Computed values

Crystal	Symmetry	Case	Method	Remark	Result	measured
Sr₃Ba	Fm-3m	-	PBEsol	-	mass density 3.135 g cm⁻³; mean nearest-neighbour distance 4.099 Å; lattice constant a 9.465 Å; mean interatomic distance between barium and its 8 nearest neighbouring atoms 4.099 Å; mean interatomic distance between strontium and its 8 nearest neighbouring atoms 4.099 Å	-
Al₂NP	Pmc2₁	-	PBEsol	-	mass density 2.790 g cm⁻³; mean nearest-neighbour distance 2.025 Å; lattice constant a 3.474 Å; unit cell dimension b 6.039 Å; cell parameter along the c axis 5.615 Å; avg. NN distance at the Al site (2 neighbors) 1.944 Å	-
Al₂CaSi₂	P-3m1	-	PBEsol	-	mass density 2.422 g cm⁻³; mean nearest-neighbour distance 2.600 Å; lattice constant a 4.130 Å; cell parameter along the c axis 6.972 Å; avg. NN distance at the Ca site (6 neighbors) 2.998 Å	a = 4.137, c = 7.131 Å (trigonal Al2CaSi2-type, 298 K, single crystal X-ray diffraction)
SbAl₂P₂As	P3m1	-	PBEsol	-	mass density 3.606 g cm⁻³; mean nearest-neighbour distance 2.440 Å; lattice constant a 3.893 Å; cell parameter along the c axis 10.97 Å; avg. NN distance at the Sb site (4 neighbors) 2.805 Å	-
Na₄ClF₃	Pm-3m	-	PBEsol	-	mass density 2.463 g cm⁻³; mean nearest-neighbour distance 2.495 Å; lattice constant a 4.991 Å; mean interatomic distance between chlorine and its 6 nearest neighbouring atoms 2.495 Å; mean interatomic distance between fluorine and its 6 nearest neighbouring atoms 2.495 Å	-
Zn₂MgSeTe₂	I-4m2	-	PBEsol	-	mass density 4.894 g cm⁻³; mean nearest-neighbour distance 2.581 Å; lattice constant a 4.259 Å; cell parameter along the c axis 18.31 Å; avg. NN distance at the Mg site (4 neighbors) 2.753 Å	-
PbMgS₂	P4/mmm	-	r2SCAN	-	mass density 5.379 g cm⁻³; mean nearest-neighbour distance 2.834 Å; mean interatomic distance between lead and its 6 nearest neighbouring atoms 2.836 Å; mean interatomic distance between magnesium and its 6 nearest neighbouring atoms 2.836 Å	-
fluorite-type silica	-	-	PBEsol	-	mass density 4.214 g cm⁻³; mean nearest-neighbour distance 1.974 Å; lattice constant a 4.558 Å; smallest separation between any silicon atom and another atom 1.974 Å	SiO2 (α-moganite, C2/c): density = 2.59 g/cm³
vacancy-ordered double perovskite cesium hexachlorotungstate(IV)	Fm-3m	-	r2SCAN	-	mass density 4.036 g cm⁻³; mean nearest-neighbour distance 2.661 Å; lattice constant a 10.29 Å; avg. NN distance at the W site (6 neighbors) 2.380 Å	a = 10.27 Å (K2PtCl6 type, X-ray powder diffraction)
Zn₂CaAs₂	P-3m1	-	PBEsol	-	mass density 5.246 g cm⁻³; mean nearest-neighbour distance 2.596 Å; lattice constant a 4.121 Å; cell parameter along the c axis 6.901 Å; avg. NN distance at the As site (4 neighbors) 2.523 Å	density = 5.06 g/cm³ (CaAl2Si2 type, X-ray density, X-ray diffraction), a = 4.162, c = 7.01 Å (CaAl2Si2 type, X-ray diffraction)
zinc-blende ZnS	F-43m	-	PBEsol	-	mass density 4.224 g cm⁻³; mean nearest-neighbour distance 2.317 Å; lattice constant a 5.351 Å; avg. NN distance at the Zn site (4 neighbors) 2.317 Å	density = 4.09 g/cm³ (α, cubic, 293 K), a = 5.42 Å (β)
zinc-blende cadmium sulphide	F-43m	-	PBEsol	-	mass density 4.835 g cm⁻³; mean nearest-neighbour distance 2.526 Å; lattice constant a 5.833 Å; smallest separation between any cadmium atom and another atom 2.526 Å	density = 4.82 g/cm³ (cubic), a = 5.83 Å (cF8)
AlMgSi	P4/nmm	-	PBEsol	-	mass density 2.462 g cm⁻³; mean nearest-neighbour distance 2.627 Å; lattice constant a 3.980 Å; cell parameter along the c axis 6.759 Å; avg. NN distance at the Mg site (13 neighbors) 3.119 Å	-
rock-salt barium sulfide	Fm-3m	+0.5% (001) biaxial strain	r2SCAN	-	mass density 4.213 g cm⁻³; mean nearest-neighbour distance 3.205 Å; minimum first-shell distance around Ba 3.205 Å; distance from Ba to its farthest first-shell neighbor 3.227 Å; lattice strain Δd/d0 of the (001) planes -0.178 %	unstrained BaS (Fm-3m): density = 4.25 g/cm³
A15 GaNb₃	-	-	PBEsol	-	mass density 8.633 g cm⁻³; mean nearest-neighbour distance 2.634 Å; lattice constant a 5.118 Å; mean interatomic distance between gallium and its 12 nearest neighbouring atoms 2.861 Å	a = 5.176 Å (A15)
rock-salt TaC	Fm-3m	-	PBEsol	-	mass density 14.65 g cm⁻³; mean nearest-neighbour distance 2.220 Å; lattice constant a 4.440 Å; mean interatomic distance between tantalum and its 6 nearest neighbouring atoms 2.220 Å	density = 14.5 g/cm³ (fcc), a = 4.455 Å (rock-salt (B1), most probable value of several determinations)
sodium chloride (NaCl)	-	-	PBEsol	-	mass density 2.206 g cm⁻³; mean nearest-neighbour distance 2.802 Å; lattice constant a 5.604 Å; avg. NN distance at the Na site (6 neighbors) 2.802 Å	density = 2.163 g/cm³ (cubic, single crystal, 298 K), a = 5.64 Å (298 K)
In2S3	Cc	-	PBEsol	doubtful	mass density 4.261 g cm⁻³	In2S3 (β, I41/amd): density = 4.613 g/cm³ (single crystal)
Al₃NiCoPt	P4mm	-	PBEsol	-	mass density 8.768 g cm⁻³; mean nearest-neighbour distance 2.496 Å; lattice constant a 2.839 Å; cell parameter along the c axis 9.252 Å; avg. NN distance at the Pt site (8 neighbors) 2.665 Å	-
antiperovskite SnCa₃N	-	-	PBEsol	-	mass density 3.700 g cm⁻³; mean nearest-neighbour distance 2.622 Å; lattice constant a 4.842 Å; avg. NN distance at the Sn site (12 neighbors) 3.424 Å	a = 4.946 Å (powder X-ray diffraction)
fluorite-type PtAl2	Fm-3m	+0.8% biaxial strain in the (110) plane	PBEsol	-	mass density 8.011 g cm⁻³; mean nearest-neighbour distance 2.554 Å; minimum first-shell distance around Pt 2.554 Å; distance from Pt to its farthest first-shell neighbor 2.565 Å; lattice strain Δd/d0 of the (110) planes -0.892 %	unstrained PtAl2 (Fm-3m): density = 7.963 g/cm³ (X-ray)
TiBr2	Fm-3m	-	PBEsol	-	mass density 4.989 g cm⁻³; mean nearest-neighbour distance 2.821 Å; lattice constant a 6.515 Å; avg. NN distance at the Br site (4 neighbors) 2.821 Å	TiBr2 (CdI2 type, P-3m1): density = 4.66 g/cm³ (X-ray diffraction)
cubic scandium nitride	-	-	PBEsol	-	mass density 4.396 g cm⁻³; mean nearest-neighbour distance 2.233 Å; lattice constant a 4.466 Å; mean interatomic distance between scandium and its 6 nearest neighbouring atoms 2.233 Å	density = 4.21 g/cm³ (cubic, theoretical (fully dense) density), a = 4.496 Å (face-centred cubic)
GaScN₂	R3m	-	PBEsol	-	mass density 4.628 g cm⁻³; mean nearest-neighbour distance 1.988 Å; lattice constant a 3.303 Å; cell parameter along the c axis 16.26 Å; avg. NN distance at the Ga site (4 neighbors) 1.993 Å	-